At the r2SCAN level, LiRh6B4 (P-6m2) shows a ΔHf of -0.26 eV atom⁻¹.
At the r2SCAN+rVV10 level, copper(II) selenide (Pa-3) shows a ΔHf of -0.10 eV atom⁻¹. Experimentally, CuSe (P63/mmc) has a formation enthalpy of -0.205 eV per atom (at 298 K, by calorimetry).
At the r2SCAN level, Mg7H12F2 (Cm) shows a net magnetic moment μ of 0.00 μB per atom.
At the HSE06 level, magnesium chlorite (P21/c) shows a theoretical band-gap energy of 4.50 eV.
According to r2SCAN, ZnGeTe5 (I-4) has an electronic dielectric permittivity εel (r2SCAN meta-GGA) of 14.57.
At the r2SCAN+rVV10 level, LuOI (P4/nmm) shows a static dielectric constant ε0 of 13.1.
According to PBEsol, LiNb2In2 (I4/mmm) has an atomic volume of 18.8 A^3/atom.
At the r2SCAN+D4 level, ordered Hf0.5Ti0.5Cl2 (Cm) shows a net magnetic moment μ of 0.00 μB per atom.
At the r2SCAN level, LaIrP (P63/mmc) shows an atomic volume of 20.8 A^3/atom.
According to r2SCAN, Li2CuP2 (Immm) has a theoretical band-gap energy of 0.00 eV.
At the r2SCAN+D4 level, ordered BiSBr0.5Cl0.5 (P3m1) shows a net magnetic moment μ of 0.00 μB per atom.
At the HSE06 level, BaSnGe3O9 (P-6c2) shows a theoretical band-gap energy of 4.94 eV.
According to phonons alone in PBEsol, at 300 K, Sc2OsAg2 (I4/mmm) has a 300 K mean free path of conduction electrons of 11.5 nm.
At the PBE0 level, CsGaSi2O6 (C2221) shows a bandgap calculated with the PBE0 hybrid functional of 6.98 eV.
According to r2SCAN, Li6BaPd2 (P6/mmm) has a ρ of 3.65 g/cm3, an energy relative to the most stable decomposition products of 80 meV atom⁻¹, an atomization energy per atom of 2.37 eV atom⁻¹ and a density of states at the Fermi energy of 0.42 per eV per atom.
At the r2SCAN level, ZnAl2GeO6 (R3) shows a ΔHf of -2.50 eV atom⁻¹.
According to r2SCAN+rVV10, RbGeTaS5 (P-1) has a ΔHf of -1.01 eV atom⁻¹.
At the HSE06+D3 level, tantalum dioxybromide (Cmcm) shows an atomic volume of 16.7 A^3/atom.
According to r2SCAN, Pt3Tl4 (R-3m) has an atomic volume of 23.1 A^3/atom.
At the HSE06 level, CsTa(BO3)2 (R-3m) shows a theoretical minimum direct band gap of 4.56 eV.
At the r2SCAN level, BaPtPH (P213) shows a theoretical minimum direct band gap of 0.98 eV.
According to r2SCAN, for the best-conducting or the mean polarisation, Na2Ag2Sn (R-3m) (remark: above a zero of ε1 at 2.59 eV that is too damped to count) has a lowest plasmon resonance energy (max-conductivity or avg. polarization) of 9.48 eV.
According to r2SCAN+rVV10, cesium tungstate (Pnma) has an atomic volume of 22.6 A^3/atom.
At the r2SCAN level, CsBi2CuS4 (Cmcm) shows an atomic volume of 26.2 A^3/atom. As measured, CsBi2CuS4 (Cmc21) has a volume of 26.35 Å³/atom (diffraction).
According to r2SCAN+rVV10, Cu3PdTaTe4 (P-43m) has a ΔHf of -0.16 eV atom⁻¹.
At the r2SCAN level, NaPH2S4 (P21) shows a ΔHf of -0.48 eV atom⁻¹.
According to anisotropic Eliashberg theory in PBEsol, BiPdS (P213) has a superconducting transition temperature from anisotropic Eliashberg theory of 0.3 K.
According to linear response in PBEsol, CaRhN (P42/mmc) has a dimensionless e-ph coupling constant of 0.65.
According to r2SCAN, calcite-type aluminum orthoborate has a theoretical EP at the smallest direct gap of 0.20 eV.
According to HSE06, CsBeI3 (R3m) has a theoretical minimum direct band gap of 4.55 eV.
According to r2SCAN, ScFeRh2 (Fm-3m) has a net magnetic moment μ of 1.15 μB per atom.
At the HSE06 level, CuInSi2SbAs3 (P1) shows a theoretical minimum direct band gap of 1.02 eV.